Within r2SCAN+SOC, Fe3Ge (#221) (+3% biaxial strain parallel to (001)) is found to have a DOS within ~0.2 eV of EF of 0.411 states/eV per atom, a maximum spin magnetic moment on a single atom of 2.752 μ_B and a magnitude of the largest atomic orbital magnetic moment of 0.060 μ_B. Experimentally, unstrained Fe3Ge (Pm-3m) has an ordered moment of 2.2 μB (for Fe, by magnetisation measurements). SrPtCuGa2 (#129) (+1.5% biaxial strain parallel to (001)) was studied in DFT-PBEsol, where its V/N equals 19.1 A^3/atom. Within DFT-PBEsol, LiYbAu2P2 (P-3m1) (remark: doubtful: two programs disagree under PBEsol) is found to have a DOS within ~0.2 eV of EF of 1.158 states/eV per atom. NbCoSe2 (#115) (+1.2% biaxial strain parallel to (001)) was studied in DFT-HSE06, where its theoretical bandgap equals 0.00 eV. Within DFT-r2SCAN, MgHg2S3 (#9) is found to have a formation energy per atom of -0.67 eV per atom. Within DFT-r2SCAN, BaSrZr2O6 (Imm2) (-1% uniaxial strain along [100]) is found to have an energy relative to the unstrained structure of 1.143 meV atom⁻¹ and a uniaxial tensile stress (negative in compression) of -2.350 GPa. RuAsTe (#4) was studied in DFT-HSE06, where its theoretical minimum direct band gap equals 1.628 eV and its hole conductivity effective mass (directional harmonic mean) equals 0.774 m_0. Within vdW-DF2, W2Ru2Cu3Ni (#8) is found to have a theoretical bandgap of 0.00 eV. Within HSE06+D3, Sr2SnI6 (#166) (at 1 GPa) is found to have a V/N of 42.1 A^3/atom. elpasolite Cs2NaYbCl6 (-2.4% biaxial strain parallel to (001)) was studied in DFT-HSE06 (remark: 4f levels left out), where its theoretical minimum direct band gap equals 6.802 eV, its energy relative to the unstrained structure equals 5.651 meV atom⁻¹ and its mean in-plane normal stress in the tension-positive convention equals -1.210 GPa. Ge2STe (#160) (-1.5% biaxial strain parallel to (0001)) was studied in optB86b-vdW, where its V/N equals 23.5 A^3/atom. MoPd8 (#139) (-1.5% biaxial strain parallel to (001)) was studied in DFT-PBEsol, where its V/N equals 14.4 A^3/atom. Within DFT-PBEsol, B2 cesium bromide ((110)-plane biaxial strain: -2.4%, cell clamped out of plane) (remark: doubtful) is found to have a hole conductivity effective mass (directional harmonic mean) of 0.953 m_0. RaNiCl6 (#166) was studied in DFT-r2SCAN (remark: doubtful: the gap is so narrow that the bands may be inverted), where its hole conductivity effective mass (directional harmonic mean) equals 1.529 m_0. Within MACE-MPA-0 (machine-learned potential), TaNbO5 (#8) (under +4.5% shear between [001] and [010]) is found to have an energy relative to the unstrained structure of 3.138 meV atom⁻¹ and a shear component of the stress tensor of 1.175 GPa. Within SevenNet-0 (machine-learned potential), Cs2RhF5 (#123) is found to have a V/N of 22.7 A^3/atom. Within GFN1-xTB (tight binding), GeSiC2 (R3m) (at 1.5 GPa) is found to have a DOS within ~0.2 eV of EF of 0.200 states/eV per atom. Within DFT-r2SCAN, Ca3Zn2Ga (#164) (-0.5% biaxial strain parallel to (10-10)) is found to have a c-axis lattice parameter of 12.62 Å, a volumetric mass density of 3.667 g/cm³, a mean nearest-neighbour distance of 3.134 Å, a minimum first-shell coordination distance d_min of Ca of 3.115 Å, a d_max from Ca to its first coordination shell of 3.186 Å and a strain along the (10-10) plane normal of 0.282 %. SbAs3Te6 (#11) (+3.6% biaxial strain parallel to (001)) was studied in TM, where its hole conductivity effective mass (directional harmonic mean) equals 0.465 m_0. NaAgGaAlO4 (#5) was studied in DFT-r2SCAN, where its relative energy vs. the I-4 ordering with 100% heteroatomic pairs equals -2.042 meV atom⁻¹. Within DFT-r2SCAN, Ba2RuFeSe6 (#225) (remark: doubtful) is found to have a formation energy per atom of -0.94 eV per atom. V4O9 (#62) (+1.5% axial strain along [010] at fixed cross-section) was studied in DFT-PBEsol, where its DOS within ~0.4 eV of EF equals 0.319 states/eV per atom, its electron spin polarization in an energy window around EF equals 53.07 %, its maximum spin magnetic moment on a single atom equals 0.783 μ_B, its energy relative to the unstrained structure equals 2.476 meV atom⁻¹ and its uniaxial tensile stress (negative in compression) equals 4.664 GPa. Au6In2SnSb (#187) was studied in DFT-HSE06, where its DOS within ~0.2 eV of EF equals 0.380 states/eV per atom. SnGe3SSe3 (I4mm) was studied in DFT-r2SCAN, where its onset of the high-absorption region (α ≥ 10/μm) equals 0.949 eV, its reflectivity R(λ = 589 nm) equals 60.34 %, its n(589 nm) equals 5.210, its k at 589 nm equals 3.739, its n(193 nm) equals 1.177 and its k at 193 nm equals 1.928.